Computed values

MgCd$_{2}$ZnS$_{4}$ [Pm, no. 6] / PBEsol / hole effective mass m$_{h}$* harmonically averaged over directions 0.456 m0 / shear modulus (VRH average) 20.00 GPa / E$_{VRH}$ 54.26 GPa / isotropic Poisson ratio (VRH) 0.357 / longitudinal sound speed in the polycrystalline material 4.714 km/s
Nb$_{3}$Mo$_{3}$PtAl [Pmm2, no. 25] / PET-MAD-S 1.6 (machine-learned potential) / bulk elastic modulus 186 GPa
GdFe$_{2}$CoGe$_{2}$ [P6/mmm, no. 191] / PBE+U / net magnetization 0.83 μ_B/atom
Ti3Sn [Pm-3m] / PBEsol / average DOS within approximately ±0.2 eV of the Fermi level 1.361 states/eV per atom / mean carrier speed at the Fermi energy 1.944 10⁵ m/s
Ruddlesden–Popper Li$_{2}$SrNb$_{2}$O$_{7}$ [I4/mmm, no. 139] / r²SCAN+rVV10 / calculated direct band gap 2.468 eV
PbFCl-type CaFCl, under biaxial strain of +2.4% in the (100) plane / PET-MAD-S 1.6 (machine-learned potential) / average volume per atom 17.7 Å³/atom [experimental value: unstrained CaFCl (P4/nmm): volume = 17.23 Å³/atom (diffraction)]
Fe$_{6}$CoPt [P4/mmm, no. 123], -1% [110] uniaxial strain / MACE-MPA-0 (machine-learned potential) / elastic strain energy 0.494 meV atom⁻¹ / uniaxial tensile stress (negative in compression) -1.297 GPa
RuCoSi4 [P4/mmm] / r2SCAN / ΔH$_{f}$ -0.35 eV per atom